DFT results

compound	space group	case	theory	remark	result	observed
Sn₂Pb₄Sb₂O₁₃	Imm2	-	PBEsol	-	electron effective mass m* 0.28 m₀	-
TaW2Mo3C6	P3m1	+0.75% biaxial strain in the (0001) plane	r²SCAN	-	lattice parameter along the a axis 2.956 Å; lattice parameter c 17.00 Å; ρ 11.73 g cm⁻³; avg. NN distance r_NN 2.203 Å; shortest Ta–neighbor distance in the first coordination shell 2.271 Å; maximum first-shell bond length around tantalum 2.273 Å	-
InBaH3	Pm-3m	-	PBEsol	-	mean atomic volume 15.3 Å3/atom	-
Au₂LaSi₂	I4/mmm	-	PBEsol	-	calculated VBM–CBM gap 0.00 eV	-
GaInN₂	P3m1	-	PW91	-	ΔH_f -0.11 eV per atom	-
Mn₂SrLiF₁₁	I4/mcm	-	PBE+U	-	ΔH_f -2.91 eV per atom	-
ReWS₂Se₂	P6̄m2	-	PBE	doubtful: it includes the strain energy of another functional's geometry	ΔH_f -0.40 eV per atom	-
rock-salt PbSe	Fm3̄m	(001) biaxial strain, ε = -1.6%	GFN1-xTB (tight binding)	-	strain energy 12.49 meV/atom; average of the two in-plane principal stresses (tension taken as positive) -5.020 GPa	-
Au10SnBi	C2	-1.6% uniaxial strain along [100]	PBE	-	lattice parameter along the a axis 10.02 Å; b-axis length 5.248 Å; lattice parameter c 9.305 Å; ρ 16.39 g cm⁻³; avg. NN distance r_NN 2.898 Å; shortest Sn–neighbor distance in the first coordination shell 2.926 Å	-
Ta5Nb5Ge6	Cm	-	PBEsol	-	mean atomic volume 16.4 Å3/atom	-
4H diamond (C)	P63/mmc	-	r²SCAN	-	elastic constant C33 1298 GPa; elastic constant C44 504.4 GPa; Poisson's ratio ν_H in the Hill approximation 0.066; Vickers hardness (empirical model) 83.35 GPa; longitudinal sound speed in the polycrystalline material 18.36 km/s; polycrystalline transverse sound velocity 12.51 km/s	C (cubic, Fd-3m): transverse speed of sound 12.31 km/s (298 K, quasi-isotropic); C (diamond, Fd-3m): Poisson's ratio 0.07 (CVD), microindentation hardness 100 GPa, longitudinal speed of sound 18350 m/s, or 18.35 km/s (293 K)
TiSSe	-	freestanding sheet, with the lattice vectors of ZrSSe	PBEsol	-	electron affinity 5.48 eV	-
β-Si₃N₄	-	(0001) biaxial strain, ε = -1.2%	non-SCC DFTB (tight binding)	-	mean atomic volume 10.3 Å3/atom	unstrained Si3N4 (P63/m): volume 10.40 Å³/atom (295 K, diffraction)
CoPd	P3m1	+2% biaxial strain in the (11-20) plane	PBE	-	lattice parameter along the a axis 2.708 Å; lattice parameter c 17.52 Å; ρ 10.05 g cm⁻³; avg. NN distance r_NN 2.568 Å; shortest Co–neighbor distance in the first coordination shell 2.450 Å; maximum first-shell bond length around cobalt 2.718 Å	-
Li₅AuCl₆	R3	-	PBE	-	lattice parameter along the a axis 6.838 Å; lattice parameter c 19.45 Å; ρ 2.811 g cm⁻³; avg. NN distance r_NN 2.395 Å; shortest Cl–neighbor distance in the first coordination shell 2.376 Å; maximum first-shell bond length around chlorine 2.628 Å	-
Re₂W₂Se₇Te	Pm	-	PBE+D3(BJ)	-	lattice parameter along the a axis 5.815 Å; b-axis length 3.239 Å; lattice parameter c 12.97 Å; ρ 9.654 g cm⁻³; avg. NN distance r_NN 2.536 Å; ∠(a, c) of the conventional cell 90.27 degrees	-